Calculated properties

At the DFT-r2SCAN level, the (33-1) facet of Be2MgTe3 (space group Cc) shows a surface energy γ of 0.4 J m-2.

According to DFT-r2SCAN, hexagonal Pd2Si has an atomic volume of 14 Å³ per atom. When Pd2Si (P-62m) is measured, the volume is 13.94 Å³/atom (diffraction).

At the r2SCAN+U level, Cu6GdNaO8 (space group Pm-3) shows a modulus of rigidity of 56 GPa and a modulus of elasticity in tension of 151 GPa.

According to DFT-r2SCAN, the (310) facet of Ti3LiO6 (space group C2/c) has a surface energy γ of 0.8 J m-2.

According to DFT-r2SCAN, Cu4Ba3As4 (space group Immm) has a density ρ of 6.62 g/cm3, an energy relative to the most stable decomposition products of 141 meV atom⁻¹, a cohesive energy per atom of 3.65 eV/atom and a DOS at EF of 0.13 per eV per atom.

At the r2SCANh level, ZrMgO3 (space group R3c) shows a computed smallest valence-to-conduction band separation at the same k-point of 6.26 eV, a computed band gap in the presence of spin-orbit coupling of 6.24 eV, a density ρ of 4.76 g/cm3 and an energy relative to the most stable decomposition products of 50 meV atom⁻¹.

According to a photodiode's simulation (drift-diffusion, with HSE06's gap and carriers and r2SCAN+rVV10's spectrum), ZnCd2S3 (space group Imm2) has a quantum efficiency under 850 nm illumination of 0.00 %.

At the DFT-PBEsol level, Sc6CdTe2 (space group Pnma) shows an atomic volume of 23 Å³ per atom.

At the r2SCAN+U level, SrRuO4 (space group I41/a) shows a computed Eg of 1.3 eV.

According to DFT-r2SCAN, the (110) facet of Ga3ZnNd (space group I4mm) has a surface energy γ of 0.9 J m-2.

At the HSE06 with spin-orbit coupling level, CdO (space group Pm-3m) shows an E_inv (HSE06, negative for inverted bands) of 0.82 eV, an Eg (HSE06+SOC) of 0.00 eV and a topological bandgap Eg,topo (HSE06) of 0.00 eV.

At the DFT-r2SCAN level, the (100) surface of Fe2Ni8Ge (space group C2/m) shows a surface energy γ of 2.1 J m-2.

At the DFT-HSE06 level, InO (space group I4/mmm) shows a net magnetization of 0.0 μB/atom.

According to DD-r2SCANH with spin-orbit coupling, InRbO (space group C2/m) has a computed Eg of 1.8 eV.

At the isotropic Eliashberg theory in r2SCAN level, Al2Zn15La2 (space group R-3m) shows a Tc (isotropic Migdal–Eliashberg) of 0.0 K.

At the DD-r2SCANH with spin-orbit coupling level, AgMgInTe3 (space group Cm) shows a DD-r2SCANH minimum direct gap minus fundamental gap of 0.00 eV.